Calculations on NaGdI4 in P2/m with PBEsol ΔSCF, scaled to measurement yield an estimated energy of Ce³⁺'s lowest 4f-5d absorption of 3.13 eV.

Calculations on Ga2CuAgTe2Se2 in C2, monoclinic with HSE yield a calculated band gap of 1.19 eV.

With HSE, we obtain for SrMg2N2 in P63/mmc a calculated least direct gap of 2.58 eV, a density of 3.84 g/cm³ and an energy above competing phases of 23 meV/atom.

With r2SCAN+rVV10, we obtain for In2GaAlN4 in R3m a shear modulus of 73 GPa and a Young's modulus of 191 GPa.

With r²SCAN, we obtain for Ba4Cu3O8 in Cmcm, orthorhombic a bulk modulus of 84 GPa.

Calculations on thallium metavanadate in Pbcm, orthorhombic with r2SCAN+U+rVV10 yield an energy of formation of -1.95 eV/atom.

Calculations on CuAcTe2 in R-3m, rhombohedral with HSE yield a calculated band gap of 2.54 eV.

Calculations on Al2LaN3 in Cmc21, orthorhombic with GGA-PBEsol yield a volume of 13.1 Å³/atom.